DFT results

| formula | space group | system | theory | remark | mean atomic volume [Å3/atom] | lab value |
|---|---|---|---|---|---|---|
| Ru₃Mn | P4/mmm | - | GGA-PBEsol | doubtful | 12.7 | - |
| AlInTi₄N₂ | P6̄m2 | - | PET-OMAD-S (machine-learned potential) | - | 13.4 | - |
| TaScSn₂O₆ | P4/mmm | - | GGA-PBE | - | 13.6 | - |
| ordered Si₀.₅Ge₀.₅ | Pmm2 | - | SevenNet-l3i5 (machine-learned potential) | - | 22.0 | - |
| TiSnC₂ | R3̄m | -3.6% (0001) biaxial strain | PET-OMat-S (machine-learned potential) | - | 11.4 | - |
| CrVSe₂ | C2/m | +1% (001) biaxial strain | SevenNet-l3i5 (machine-learned potential) | doubtful | 18.4 | - |
| cubic RbPbBr3 | Pm-3m | - | r²SCAN | - | 41.3 | - |
| marcasite-type osmium diphosphide | - | -1% [100] uniaxial strain | r²SCAN | - | 14.7 | unstrained OsP2 (Pnnm): volume 14.45 Å³/atom (120 K, diffraction) |
| hexagonal VBaSe₃ | P6₃/mmc | +1% (0001) biaxial strain | GGA-PBE | - | 25.8 | unstrained VBaSe3 (P63/mmc): volume 24.87 Å³/atom (diffraction) |
| Pt₃IrMo₄ | Pmm2 | -1.5% (001) biaxial strain | PET-MAD-S 1.6 (machine-learned potential) | - | 14.7 | - |
| ordered Si₂.₅Ge₀.₅C₂ | R3m | external pressure of 12 GPa | PET-OMat-S (machine-learned potential) | doubtful: the cells may differ in a second way, such as a distortion that only some of them made, so their differences needn't come from the stated change | 11.2 | - |
| Nb₂Hf₂N₃ | R3m | - | GGA-PBEsol | - | 12.4 | - |
| NiCo₂Mn₃Ge₆ | Cmmm | - | GGA-PBEsol | - | 13.9 | - |
| B2 tin telluride | - | - | r²SCAN | - | 29.4 | SnTe (Fm-3m): volume 31.11 Å³/atom (diffraction) |
| FeRu | Pm3̄m | - | DFT-LDA | - | 12.0 | - |
| ordered InSe₀.₅S₀.₅ | R3m | - | DFT-LDA | - | 26.1 | - |
| MnCrO₄ | Cmmm | -2.25% [100] uniaxial strain | GGA-PBE | - | 9.3 | unstrained MnCrO4 (Cmcm): volume 12.84 Å³/atom (298 K, diffraction) |
| t-zirconia | - | +1.5% (110) biaxial strain | GGA-PBE | - | 11.8 | unstrained ZrO2 (P42/nmc): volume 11.16 Å³/atom (diffraction) |
| LiC | Immm | +4.5% (001) biaxial strain | MACE-MPA-0 (machine-learned potential) | - | 12.3 | unstrained LiC (Immm): volume 11.99 Å³/atom (diffraction) |
| Mo₂FeB₂ (molybdenum iron boride) | P4/mbm | -1% [100] uniaxial strain | GGA-PBEsol | - | 10.2 | unstrained Mo2FeB2 (P4/mbm): volume 10.60 Å³/atom (diffraction) |
| MoNbSe₂Te₂ | P6̄m2 | - | optB88-vdW | - | 25.1 | - |
| Be₂SeSO₂ | R3m | - | GGA-PBEsol | - | 11.8 | - |
| ordered W₀.₃₇₅Mo₀.₆₂₅N | P3m1 | external pressure of 2 GPa | GGA-PBEsol | - | 9.8 | - |
| SrTiO3 | R3m | - | SCAN | - | 12.0 | SrTiO3 (Pm-3m): volume 11.91 Å³/atom (diffraction) |
| Ni2Ge | Pnma | -2% biaxial strain in the (100) plane | GGA-PBE | - | 11.9 | - |
| A-type lanthanum oxide | - | - | GGA-PBE | - | 16.6 | La2O3 (Ia-3): volume 18.62 Å³/atom (diffraction) |
| PtPdGeSi | Pmn21 | - | GGA-PBE | - | 16.1 | - |
| Al (aluminum) | - | - | GGA-PBE | - | 16.5 | volume 16.41 Å³/atom (diffraction) |
| CuIr | Cmmm | - | GGA-PBE | - | 13.7 | - |
| ScLiN₂F₂ | P2₁/c | - | PET-MAD-S 1.6 (machine-learned potential) | - | 11.6 | - |
| Hf₂TaN₃ | Cm | - | MACE-MPA-0 (machine-learned potential) | - | 11.5 | - |
| ordered Ge₀.₂Si₀.₈ | R3m | -1.5% [112̄0] uniaxial strain | CHGNet 0.3.0 (machine-learned potential) | - | 20.9 | - |